SevenNet-l3i5 (machine-learned potential) gives ordered Ge0.5Si0.5O2 (Cc, #9) a ΔEf of -2.19 eV/atom.
DD-RSH-CAM gives Zn2Si2PAs3 (C2, #5) (+3% biaxial strain in the (001) plane, other dimensions held) a calculated band gap of 1.78 eV.
r²SCAN gives Sc2RhZn3 (R-3m, #166) a ΔEf of -0.57 eV/atom.
GGA-PBEsol gives CoCuNi2 (P2/m, #10) an electronic density of states near the Fermi level (within about 0.4 eV) of 1.295 states/eV per atom, a spin polarisation in the vicinity of the Fermi level of -55.57 %, a Hill-averaged shear modulus GH of 94.78 GPa, a Young's modulus E in the Hill approximation of 248.1 GPa, a Γ-point frequency of the computational cell's topmost phonon branch of 307.2 cm^-1 and a largest atomic spin magnetic moment of 1.699 μ_B.
GGA-PBEsol predicts that ordered Sc0.5In0.5N (Amm2, #38) has an effective mass of electrons of 0.35 m0.
DFT-LDA gives ordered SiSe1.75S0.25 (P3m1, #156) a B0 of 42 GPa.
r2SCAN+rVV10 gives GeC2O4 (C2/c, #15) (remark: doubtful) a directionally averaged hole effective mass (harmonic mean) of 1.784 m0.
GGA-PBEsol predicts that LiRhSe2 (R-3m, #166) has an absorption index k at 193 nm of 1.947.
DFT-LDA predicts that Cd3ZnS3Te (P3m1, #156) has a calculated band gap of 0.00 eV.
GGA-PBEsol gives BaZn3O4 (Cmmm, #65) (remark: doubtful: the gap is so narrow that the bands may be inverted) a directionally averaged hole effective mass (harmonic mean) of 0.812 m0.
HSE gives ordered Ga0.75Al0.25P (Pmm2, #25) (on the lattice of Ga3AlAs4) a calculated band gap of 2.07 eV.
PET-OMat-S (machine-learned potential) predicts that MgV2O6 (C2/m) (-1.6% biaxial strain in the (010) plane) has a V/N of 13.5 Å³/atom. Experimentally, unstrained MgV2O6 (C2/m) has a volume of 11.28 Å³/atom (diffraction).
GW (G0W0@HSE06) gives AgGaTe2 (I-42d, #122) (-2.25% uniaxial strain along [110], other dimensions held) a calculated band gap of 1.51 eV. In the lab, unstrained AgGaTe2 (chalcopyrite, I-42d) shows a band gap of 1.32 eV (direct).
GW (G0W0@PBEsol) gives hexagonal Ga2S3 (P61) (+2% biaxial strain in the (0001) plane) a calculated direct gap Eg,dir of 3.046 eV. In experiments on unstrained Ga2S3 (Cc), the band gap is 3.4 eV.
DFT-LDA gives LaFBr2 (P6_3/mmc, #194) a V/N of 25.0 Å³/atom.
r2SCAN+D3(BJ) gives C3S2 (Cmce, #64) (at 1 GPa) a V/N of 19.0 Å³/atom.